DFT-LDA gives ZrNbGe2 in P-6m2 (at 5 GPa) a volume of 17.9 Å3/atom.

PET-OMAD-S (machine-learned potential) gives Sc8C4S2TeSe in Imm2 a volume of 15.8 Å3/atom.

HSE06 hybrid DFT predicts that Li4HF3 in Pm-3m (under uniaxial strain of +1.5% in the [111] direction) has a volume of 8.2 Å3/atom.

PET-OMAD-S (machine-learned potential) gives Zr2V4TaMoGe4 in I4mm a volume of 15.4 Å3/atom.

WC predicts that La2Ni2SnSiAs2 in P4mm has a volume of 21.1 Å3/atom.

r2SCAN meta-GGA predicts that SbNiF6 in R-3 (at 3 GPa) has a volume of 12.4 Å3/atom.

DFT (PBEsol) predicts that Hf4VRuN4 in Cm has a volume of 12.3 Å3/atom.

PET-OMat-S (machine-learned potential) predicts that Ni12In2AlGa in I4/mmm (under biaxial strain of -2.4% in the (001) plane) has a volume of 12.0 Å3/atom.

rev-vdW-DF2 predicts that Hf2Sn3S10 in C2/m has a volume of 22.8 Å3/atom.

vdW-DF2 predicts that ZnFe2Se4 in C2/m has a volume of 20.9 Å3/atom.

r2SCAN meta-GGA gives IrCoAl2 in P4/mmm (under biaxial strain of +1% in the (001) plane) a volume of 12.6 Å3/atom.

r2SCAN+D3(BJ) gives CH4N2S in Pmc2_1 a volume of 10.6 Å3/atom.

Measurements on unstrained HfB2 (P6/mmm) find a volume of 9.90 Å³/atom (diffraction). r2SCAN meta-GGA gives AlB2-type HfB2 in P6/mmm (+3% uniaxial strain along [1-100]) a volume of 10.1 Å3/atom.

PET-OMAD-S (machine-learned potential) predicts that In4PAsSb2 in Aem2 has a volume of 30.4 Å3/atom.

DFT (PBEsol) predicts that TaMn2Ga in P4/mmm has a volume of 13.0 Å3/atom.

SevenNet-l3i5+D3(BJ) (machine-learned potential) gives Ti2SiGeO8 in I-4m2 a volume of 10.2 Å3/atom.